Computed values

## RbV2S2O (space group P4/mmm)
r²SCAN results
net magnetic moment: 0.00 μB per atom

## RbNdO2 (space group R-3m)
OFR2 results
density of states within about 0.2 eV of the Fermi level: 0.768 states/eV per atom
mean Fermi velocity: 1.153 10⁵ m/s
spin polarisation near the Fermi level: 100 %
largest spin moment on one atom: 2.358 μB

## Y2TeS (space group R-3m)
AM05 results
remark: doubtful: it includes the strain energy of another functional's geometry
energy relative to the P63/mmc structure: 43.58 meV/atom

## Ca2PdAu3In2 (space group P3m1), at 2 GPa
HSE results
calculated band gap: 0.00 eV

## AuRhGeS4 (space group Imma)
HSE results
longest distance from Au to its first shell of neighbours: 2.453 Å

## Cs2ZnCl3F2 (space group Amm2), ε_[010] = +1%, uniaxial
OFR2 results
density of states within about 0.2 eV of the Fermi level: 1.086 states/eV per atom

## Pt3ZrO (space group Pm-3m)
HSE results
volume: 15.6 Å³ per atom

## Ca3Zn3Hg (space group Imm2)
DFT-LDA results
density of states within about 0.2 eV of the Fermi level: 0.745 states/eV per atom

## NbVCl6 (space group Fm-3m)
r²SCAN results
net magnetic moment: 0.25 μB per atom

## SrFeSb2O6 (space group R3), on the lattice of CaFeSb2O6
GGA-PBEsol results
bulk modulus: 76 GPa

## NaMnPO5 (space group P-1)
evGW@r2SCAN results
calculated band gap: 3.39 eV

## Tl2GeSe3 (space group P-1), +1.5% biaxial strain in the (001) plane
WC results
calculated band gap: 1.17 eV
measured: unstrained Tl2GeSe3 (triclinic, P-1): band gap 1.7 eV

## CoFe (space group Pmma)
HSE12 results
remark: not the ground state
net magnetic moment: 2.42 μB per atom
measured: CoFe (Pm-3m): saturation moment per atom 2.42 μB (ordered alloy)

## Sc4ZrS (space group C2/c), at 0.5 GPa
GGA-PBEsol results
density of states within about 0.4 eV of the Fermi level: 1.029 states/eV per atom

## TiPdAu6 (space group C2/m)
MGGAC results
density of states within about 0.2 eV of the Fermi level: 0.553 states/eV per atom

## C10H10F6IN2P (space group C2/m), under biaxial strain of -1.5% in the (100) plane, other dimensions fixed
r2SCAN+D3(BJ) results
remark: doubtful
hole mass (harmonic mean over directions): 1.609 m_e

## Zn4SiGeO8 (space group C2/m)
HSE results
calculated band gap: 3.55 eV

## YGaCl6 (space group Fm-3m)
revPBE0 results
volume: 31.6 Å³ per atom

## Ca4N4ClF (space group C2)
r²SCAN results
mean distance from the Ca site to its first shell of neighbours: 2.563 Å

## Fe5Si (space group P-62m), under biaxial strain of +1% in the (0001) plane, other dimensions fixed
GGA-PBEsol results
mean in-plane stress, positive in tension: 6.548 GPa

## Al2SSe2 (space group I4_1md), at 1 GPa
M06 results
calculated smallest direct gap: 4.192 eV

## MnMoSe3Te (space group Pm)
SOGGA results
net magnetic moment: 0.17 μB per atom

## ordered Al0.5Ga0.5Te (space group P4/nmm), -1% biaxial strain parallel to (001)
AM05 results
remark: doubtful: the k-mesh, or the interpolation on it, may be too coarse
density of states within about 0.2 eV of the Fermi level: 0.429 states/eV per atom

## Ru4Co2PtNi (space group Amm2)
AM05 results
density of states within about 0.2 eV of the Fermi level: 1.332 states/eV per atom
spin polarisation near the Fermi level: -0.76 %
largest spin moment on one atom: 1.306 μB

## Pt4Pd4Ga (space group I4/mmm), at the lattice parameters of Pt4Ni4Ga
r²SCAN results
mean distance to the nearest neighbour: 2.574 Å
mean distance from the Pd site to its 12 nearest neighbours: 2.640 Å

## TiRuAl (space group Amm2)
r2SCAN+rVV10 results
density of states within about 0.4 eV of the Fermi level: 0.941 states/eV per atom

## RbMg3CdP3 (space group Pmm2), at the lattice parameters of CsMg3CdP3
GGA-PBEsol results
calculated band gap: 1.19 eV

## LuCu6S8 (space group Fm-3m)
GGA-PBEsol results
formation energy: -0.38 eV per atom

## pyrite-type PtN2, -1.6% biaxial strain parallel to (001)
TASK results
remark: doubtful
mean electron effective mass: 0.52 electron masses

## WRuCo (space group P63/mmc)
r2SCAN-L results
density of states within about 0.2 eV of the Fermi level: 0.598 states/eV per atom

## In4Al2N5P (space group P3m1)
vdW-DF3-opt2 results
formation energy: -0.36 eV per atom

## Sc2VPO8 (space group Amm2)
HSE results
calculated smallest direct gap: 4.778 eV
measured: ScV0.5P0.5O4 (alloy, I41/amd): band gap 3.46 eV (295 K, diffuse reflectance)